formula & symmetry & functional & formation energy [eV/atom] & experimental value \\
\hline
Ti2GaSb3 & P-4m2 & r2SCAN & -0.42 & - \\
CaMg4Ir & Pmma & PBEsol & -0.22 & - \\
ZnCa$_{4}$O$_{5}$ & No. 166 & r2SCAN & -2.86 & - \\
AgCu2PS4 & Pmn21 & r2SCAN+rVV10 & -0.34 & - \\
CrGaSe$_{3}$ & No. 62 & r2SCAN & -0.80 & - \\
alpha-calcium nitride & - & r2SCAN & -0.95 & formation enthalpy -439.3 kJ/mol (single crystal, 298 K) \\
CaSi$_{2}$O$_{5}$ & No. 2 & r2SCAN & -3.12 & formation enthalpy -2483 kJ/mol (by high-temperature oxide melt calorimetry) \\
BeMgTe$_{2}$ & No. 122 & PBE0 & -0.74 & - \\
Y3SiO & Pnma & r2SCAN & -1.63 & - \\
In$_{3}$Ag$_{3}$Ba & No. 59 & r2SCAN+rVV10 & -0.31 & - \\
CdHgCa$_{2}$S$_{4}$ & No. 121 & r2SCAN+rVV10 & -1.28 & - \\
Ba$_{2}$Sb & No. 225 & r2SCAN+rVV10 & -1.07 & - \\
Sn$_{2}$ZnBeAs$_{4}$ & No. 121 & HSE06 & -0.25 & - \\
TaNbC2 & R-3m & PBEsol & -0.65 & - \\
Zn$_{3}$La$_{2}$Ge$_{6}$ & No. 63 & r2SCAN & -0.49 & - \\
GaPdSc & No. 62 & r2SCAN & -0.89 & - \\
Pt$_{3}$ZnO$_{6}$ & No. 65 & r2SCAN & -0.85 & - \\
Hf$_{5}$Ge$_{3}$ & No. 193 & PBEsol & -0.75 & - \\
Ni$_{2}$LaSi$_{2}$ & No. 129 & r2SCAN & -0.78 & - \\
HgIn4P4S & Cm & r2SCAN+rVV10 & -0.34 & - \\
Bi$_{2}$Pb$_{2}$Te$_{5}$ & No. 164 & r2SCAN+rVV10 & -0.30 & formation enthalpy -225 kJ/mol \\
Hf3NiN & Cmcm & r2SCAN & -1.08 & - \\
SnIr$_{2}$Y$_{2}$ & No. 71 & r2SCAN+rVV10 & -0.88 & - \\
Ni$_{6}$O$_{7}$ & No. 2 & r2SCAN & -1.10 & - \\